At the HSE06@PBE level, the (010) surface of Ga3AlP2As2 [Cm] (5.9 Å film) shows a calculated direct gap Eg,dir of 1.146 eV.

According to LDA, GaAl2NP2(100) [I-4m2] (slab thickness = 7.3 Å) has a calculated direct gap Eg,dir of 0.767 eV.

At the LDA level, 4H-Ge(0001) (20.0 Å thick hydrogen-passivated film) shows a calculated direct gap Eg,dir of 0.273 eV.

According to HSE06@PBE, antifluorite Na2S(110) (slab thickness = 11.6 Å) has a calculated direct gap Eg,dir of 3.228 eV.

At the PBEsol level, GeSi3 [P2/m] (remark: doubtful: the gap is so narrow that the bands may be crossed or inverted) shows a calculated direct gap Eg,dir of 0.358 eV.

According to LDA, beta-NaS(11-20) [P63/mmc] (slab thickness = 6.8 Å) has a calculated direct gap Eg,dir of 1.150 eV.

At the TPSS level, rock-salt RbH [Fm-3m] shows a calculated direct gap Eg,dir of 3.385 eV. Experimentally, it has an optical gap of 4.91 eV (at an unstated temperature, by optical transmission).

At the HSE06@PBE level, a 2D form of ordered HfSe0.75S1.25 [Cm] (layer number N = 1) shows a calculated direct gap Eg,dir of 1.697 eV.

According to HSE06, ordered ZnS0.6Se0.4 [R3m] has a calculated direct gap Eg,dir of 2.870 eV.

At the HSE06@PBE level, Al2O3 [R-3] shows a calculated direct gap Eg,dir of 7.489 eV. Experiment gives Al2O3 (α (sapphire), R-3c) a band gap of 8.8 eV.

According to LDA (VWN), WMoS2Se2 [Cm] has a calculated direct gap Eg,dir of 1.320 eV. When WMoS2Se2 (alloy, P63/mmc) is measured, the optical gap is 1.74 eV (nanostructure, UV-Vis absorbance).

At the LDA level, α-quartz SiO2(0001) (slab thickness = 11.0 Å) shows a calculated direct gap Eg,dir of 3.603 eV. Measurements on bulk SiO2 (P42/mnm) find an optical gap of 8.75 eV (single crystal, 290 K, optical absorption threshold).

At the PBE+D3(BJ) level, LaH2F [P6/mmm] shows a calculated direct gap Eg,dir of 2.514 eV.

At the HSE06@PBE level, the (10-10) surface of wurtzite SiGe [P63mc] (10.2 Å film, hydrogen-capped) shows a calculated direct gap Eg,dir of 1.471 eV.

According to PBEsol, ordered Sn0.5Ge0.5O2(100) [I-4m2] (slab thickness = 7.8 Å) has a calculated direct gap Eg,dir of 1.858 eV.

According to revPBE+D3(BJ), monoclinic Ga2O3(100) (slab thickness = 11.9 Å) has a calculated direct gap Eg,dir of 2.333 eV. Experiment gives bulk Ga2O3 (β, C2/m) a smallest direct gap of 4.9 eV (ARPES).